Pt2LaSrSb2 [P-6m2, No. 187] was studied in r²SCAN, where its resistivity at 300 K of a square wire 8 nm wide in r2SCAN equals 42.3 μΩ cm.
SnTl2Cl4F2 [C2/m, No. 12] was studied in HSE, where its computed least direct gap equals 4.53 eV.
Within r²SCAN, GaMgLi [P-3m1, No. 164] is found to have a volume of 18 Å³ per atom.
Cs3SbO4 [Pnma] was studied in r²SCAN+rVV10, where its volume equals 25 Å³ per atom.
Within r²SCAN+rVV10, ZnBaGeF [P4/nmm, No. 129] is found to have a net moment of 0.0 μB per atom.
Within r²SCAN, M'-fergusonite TaHoO4 is found to have a density of 9.40 g/cm³ and an energy above competing phases of -69 meV/atom.
orthorhombic Cu3AsS4 was studied in HSE, where its computed band gap equals 1.3 eV. Experimentally, it has a band gap of 1.24 eV.
La2Ca3Ge3 [P6_3/mcm, No. 193] was studied in GGA-PBE, where its density equals 4.25 g/cm³, its energy above competing phases equals 34 meV/atom, its cohesive energy equals 3.85 eV/atom and its states at Fermi level equals 0.18 per eV per atom.
Within r²SCAN+rVV10, Nb5Te4 [I4/m] is found to have a volume of 22 Å³ per atom. Measurements on it find a volume of 21.63 Å³/atom (diffraction).
CdZrB2O6 [P312, No. 149] was studied in r²SCAN+rVV10, where its energy of formation equals -2.7 eV per atom.
Within HSE, KLi5Se3 [P3m1] is found to have a computed least direct gap of 3.61 eV.
Within r²SCAN+rVV10, SbAs [R3m, No. 160] is found to have a volume of 26 Å³ per atom. In the lab, SbAs (R-3m) shows a volume of 25.35 Å³/atom (diffraction).
Within r²SCAN, MgF2 [I4/m, No. 87] is found to have a density of 2.57 g/cm³, an energy above competing phases of 66 meV/atom and a cohesive energy of 4.93 eV/atom. In the lab, MgF2 (P42/mnm) shows a cohesive energy of 4.91 eV per atom (heats of formation). In the lab, MgF2 (sellaite, P42/mnm) shows a density of 3.177 g/cm³ (X-ray).
Within r²SCAN+rVV10, Ti2O3(OH)2·2H2O [P2_1/m, No. 11] is found to have a computed least direct gap of 3.66 eV.
orthorhombic HgO was studied in GGA-PBEsol, where its density equals 10.94 g/cm³. In experiments on HgO (Pnma), the density is 11.14 g/cm³ (298 K).
Within anisotropic Eliashberg theory in r²SCAN, fluorite-type Ga2Au is found to have a superconducting temperature by anisotropic Eliashberg theory in r2SCAN of 1.2 K. In experiments on it, the superconducting temperature is 1.09 K (fluorite, single crystal, transition midpoint, nominal composition, minor second phase, ac magnetic susceptibility).
Ba2AsBr [R-3m, No. 166] was studied in r²SCAN+rVV10, where its hole mass in the heaviest direction equals 8.54 mₑ, its holes' distance to the next band at their edge equals 0.12 eV, its electrons' least distance to the next band, among the states near their edge equals 2.02 eV and its holes' least distance to the next band, among the states near their edge equals 0.00 eV.
Be2RaCl6 [P1, No. 1] was studied in r²SCAN+rVV10, where its computed least direct gap equals 5.81 eV.
Ba15Be4O12Te7 [R-3m] was studied in r²SCAN, where its density equals 4.83 g/cm³ and its cohesive energy equals 5.08 eV/atom.
Within r²SCAN, Pd3Rb2Se4 [Fddd, No. 70] is found to have a density of 5.43 g/cm³, an energy above competing phases of -67 meV/atom and a cohesive energy of 3.49 eV/atom.
wurtz-stannite SnCdLi2S4 was studied in r²SCAN+rVV10, where its density equals 3.45 g/cm³, its energy above competing phases equals -11 meV/atom and its cohesive energy equals 3.55 eV/atom.
In3AsSe3 [R3m, No. 160] was studied in r²SCAN+rVV10, where its density-of-states mass of the electrons equals 0.16 mₑ, its electron mass in the lightest direction equals 0.12 mₑ, its electron mass in the heaviest direction equals 0.20 mₑ, its electrons' distance to the next band at their edge equals 1.11 eV, its density-of-states mass of the holes equals 1.62 mₑ and its hole mass in the lightest direction equals 0.21 mₑ.
ordered LiMg0.5Zn0.5 [F-43m, No. 216] was studied in GGA-PBEsol, where its net moment equals 0.0 μB per atom.
Within r²SCAN, La3YI2O12Cl2 [P1] is found to have a density of 5.34 g/cm³, an energy above competing phases of 45 meV/atom and a cohesive energy of 4.90 eV/atom.
LiSiAsSe [P3m1] was studied in r²SCAN, where its volume equals 22 Å³ per atom.
CuI [C2/m] was studied in a calculation of effective masses (r²SCAN on HSE06+D3's structure, without spin-orbit coupling), where its mean hole mass equals 0.72 mₑ, its density-of-states mass of the electrons equals 0.25 mₑ, its electron mass in the lightest direction equals 0.23 mₑ, its electron mass in the heaviest direction equals 0.29 mₑ, its electrons' distance to the next band at their edge equals 0.59 eV and its density-of-states mass of the holes equals 1.08 mₑ. Measurements on CuI (F-43m) find an electron mass of 0.3 m_e (from emission band temperature shift, exciton-electron collision emission). Measurements on CuI (γ, F-43m) find a hole mass of 1.4 m_e.
NbBaO2N [P4mm, No. 99] was studied in the Bethe-Salpeter equation (on r²SCAN's bands), where its binding energy of the lowest singlet exciton by the Bethe-Salpeter equation equals 0.219 eV and its height of the lowest singlet exciton above the lowest triplet equals 17.5 meV.
Within GGA-PBEsol, LuLiCs2Br6 [P-3m1, No. 164] is found to have an energy of formation of -1.8 eV per atom.
Within r²SCAN, rhombohedral Cr2Se3 [R-3] is found to have a net moment of 1.2 μB per atom.
Within r²SCAN+rVV10, Tl5Te3 [I4/mcm] is found to have an energy of formation of -0.3 eV per atom. Experimentally, it has a formation enthalpy of -216.7 kJ/mol (298 K).
CaNi2B2N [I4/mmm] was studied in GGA-PBEsol, where its resistivity at 300 K of a square wire 8 nm wide equals 34.5 μΩ cm.
TaI2Cl2 [Immm, No. 71] was studied in HSE, where its computed band gap equals 2.0 eV.